formula & space group & theory & remark & magnetic moment per atom [μ_B/atom] & lab value \\
\hline
KMgSb & No. 129 & GGA-PBEsol & - & 0.00 & - \\
Cr$_3$O$_{28}$P$_8$SeZn$_4$ & No. 1 & r²SCAN+U & the magnetic order is undecided & 0.09 & - \\
samarium(III) bromide & No. 63 & r²SCAN+rVV10 & 4f moments left out & 0.00 & - \\
CeIn$_6$Pt$_2$Sn & No. 139 & r²SCAN+rVV10 & - & 0.00 & - \\
yttrium hexaboride & No. 221 & r²SCAN & - & 0.00 & - \\
CaO$_4$Sn$_2$ & No. 74 & r²SCAN & - & 0.00 & - \\
Co$_5$Fe & No. 65 & r²SCAN & - & 2.07 & - \\
NaNb$_6$Se$_8$ & No. 147 & r²SCAN & - & 0.00 & - \\
ordered Cd$_{0.8}$Zn$_{0.2}$Se & No. 160 & r²SCAN & - & 0.00 & - \\
RhSi$_2$Sr & No. 11 & r²SCAN & - & 0.00 & - \\
CrInMgO$_4$ & No. 74 & r²SCANh & - & 0.00 & - \\
Ca$_2$Cl$_5$Cs$_3$I$_2$ & No. 139 & r²SCAN & - & 0.00 & - \\
silicon diselenide & No. 14 & rev-vdW-DF2 & - & 0.00 & - \\
NaMgP & P4/nmm & r²SCAN+rVV10 & - & 0.00 & - \\
SnTe$_2$Y$_3$ & No. 15 & r²SCAN+rVV10 & - & 0.00 & - \\
LaRbSe$_2$ & No. 166 & r²SCAN+rVV10 & - & 0.00 & - \\
Bi$_{15}$O$_{48}$RuSc$_{16}$ & No. 146 & r²SCAN & the magnetic order is undecided & 0.06 & - \\
BiLi$_2$Na & No. 164 & r²SCAN+rVV10 & - & 0.00 & - \\
B$_3$CHf$_3$ & No. 63 & r²SCAN+rVV10 & - & 0.00 & - \\
MgFe2Se4 & P-1 & r²SCAN & - & 0.00 & - \\
SrCaMgSi2O7 & P21 & r²SCAN & - & 0.00 & - \\
BaTm2O4 & Pnma & r²SCAN & 4f moments left out & 0.00 & - \\
Ho$_2$Se$_2$Te & No. 71 & r²SCAN+rVV10 & 4f moments left out & 0.00 & - \\
ordered Mg$_{0.25}$Hg$_{0.25}$Zn$_{0.5}$Se & No. 121 & HSE06+D3 & - & 0.00 & - \\
Fe$_3$Ni$_2$ & No. 123 & r²SCAN & - & 1.95 & Fe0.6Ni0.4 (alloy, Fm-3m): saturation moment per atom = 1.78 μB (magnetisation) \\
Cu$_{13}$Ge$_2$ & No. 2 & GGA-PBEsol & - & 0.00 & - \\
bismuth magnesium titanate & No. 146 & r²SCAN+rVV10 & - & 0.00 & - \\
BSc$_4$Se$_3$ & No. 166 & r²SCAN+rVV10 & the magnetic order is undecided & 0.01 & - \\
CaMnSi & No. 129 & r²SCAN & - & 0.00 & - \\
Ba$_3$C$_3$N$_3$Rh & No. 176 & r²SCAN & - & 0.00 & - \\
HgPdPr$_4$ & No. 216 & r²SCAN+rVV10 & 4f moments left out & 0.00 & - \\
Ge$_{32}$OsSi$_{31}$ & No. 215 & r²SCAN & - & 0.00 & - \\